First-principles data

Ca4GdO(BO3)3 in Cm by RPBE → E_form -2.8 eV/atom
α-BeCl2 by HSE → computed direct gap Eg^dir 7.73 eV
BaV6O11 in P6_3/mmc by r2SCAN+D3 → computed band gap 0.0 eV
iridarsenite (IrAs2) in P2_1/c by vdW-DF-cx → a-axis length 6.071 angstrom, lattice parameter b 6.089 angstrom, c-axis length 6.183 angstrom, β 113.21 deg [measured: a = 6.055, b = 6.072, c = 6.159 Å (powder, on the paper's own axes)]
Tl6SeI4 in P4/mnc, geometry from r2SCAN plus rVV10 nonlocal correlation by HISS → computed band gap 2.0 eV [measured: band gap = 1.86 eV (single crystal, indirect)]
α-Ti3AlC2 by revTPSS → a-axis length 3.063 angstrom, c-axis length 18.568 angstrom [measured: a = 3.08 Å (powder XRD)]
NdTe2 in P4/nmm by r2SCANh → a-axis length 4.501 angstrom, c-axis length 9.162 angstrom [measured: a = 4.413, c = 9.026 Å (diffraction)]
NaInTe2 in I4/mcm, on the r2SCAN+rVV10 structure by CAM-B3LYP → computed band gap 3.7 eV
Cs2TeI6 in Fm-3m by r2SCAN, corrected for spin-orbit coupling → E_form -0.9 eV/atom
rock-salt RbF in Fm-3m by LAK → bulk modulus B0 36 GPa [measured: bulk modulus = 26.65 GPa (rock salt, 295 K, isothermal, from single-crystal constants, ultrasonic pulse)]
3R-CuCrO2 by SCAN (remark: in its own antiferromagnetic order) → magnetization M 0.0 μ_B/atom
cubic perovskite TlMnCl3 in Pm-3m by r2SCAN+D3 (remark: D3 may have made this false) → V/N 25 A^3/atom
HoPt3 in Pm-3m by HSE → V/N 17 A^3/atom [measured: volume = 16.71 Å³/atom (diffraction)]
zircon-type DyVO4 by BLYP → V/N 14 A^3/atom [measured: volume = 13.42 Å³/atom (diffraction)]
rock-salt EuS in Fm-3m by r2SCAN+D3 → vL 4.30 km/s, transverse sound velocity vt 2.63 km/s, Debye temperature 291 K [measured: Debye temperature = 276 K (NaCl type, from elastic constants)]
tetragonal Cr5Si3 by revTPSS → m_spin(Cr) 0.30 μB, m_spin(Si) 0.00 μB
ZnIn2Te4 in I-4, on the r2SCAN+rVV10 structure by DD-r2SCANH with spin-orbit coupling → computed band gap 1.6 eV [measured: band gap = 1.4 eV (indirect, photoconductivity)]
W10O29 in P2/m by r²SCAN → E_form -2.3 eV/atom [measured: formation enthalpy = -16200 kJ/mol for W20O58, or -2.15 eV/atom (monoclinic)]
CoTiO3 in R-3 by vdW-DF-cx → V/N 10 A^3/atom [measured: volume = 10.31 Å³/atom (diffraction)]
Ti2Ga in P6_3/mmc by LDA → V/N 15 A^3/atom [measured: volume = 16.15 Å³/atom (diffraction)]
Ba2TiO4 in P2_1/c by r2SCAN+D4 → a-axis length 6.128 angstrom, lattice parameter b 7.664 angstrom, c-axis length 11.844 angstrom, β 117.49 deg
cubic BaSnO3 in Pm-3m by HSE06+D3 → E_form -2.4 eV/atom
CdCl2-type MnCl2 by r²SCAN → a-axis length 3.687 angstrom, c-axis length 18.157 angstrom [measured: a = 3.68 Å]
2H-SnS2 in P-3m1 by rVV10 (remark: without LO-TO splitting) → highest optical phonon frequency at Γ 313 cm^-1 [measured: highest zone-centre phonon = 339 cm⁻¹ (single crystal, room-temperature far-infrared reflectivity)]
GdPd in Cmcm by GGA-PBE → E_form -0.9 eV/atom [measured: formation enthalpy = -165.2 kJ/mol (powder, direct synthesis calorimetry)]
Cs2CdGe3Se8 in P2_12_12_1 by rev-vdW-DF2 → E_form -0.6 eV/atom
cubic Cs2KMnF6 by r²SCAN (remark: in the listed cell's axes, as a mean over any domains of the calculated I4/mmm structure) → elastic stiffness constant C11 73.2 GPa, elastic stiffness constant C12 22.2 GPa, elastic stiffness constant C13 22.2 GPa, elastic stiffness constant C33 73.2 GPa, elastic stiffness constant C44 15.2 GPa, elastic stiffness constant C66 15.2 GPa
ScSI in Pmmn by RPBE → a-axis length 3.980 angstrom, lattice parameter b 5.150 angstrom, c-axis length 11.105 angstrom
YbVO4 in I4_1/amd by vdW-DF2 → magnetization M 0.2 μ_B/atom
SrB4O7 in Pmn2_1 by GGA-PBE → computed band gap 7.2 eV [measured: optical gap = 10.33 eV (orthorhombic Pmn21, optical absorption edge)]
delafossite CuFeO2 by PBE+U → a-axis length 3.091 angstrom, c-axis length 17.214 angstrom [measured: a = 3.04, c = 17.15 Å (delafossite)]
B1 ZrN by BEEF-vdW → V/N 12 A^3/atom [measured: volume = 11.99 Å³/atom (diffraction)]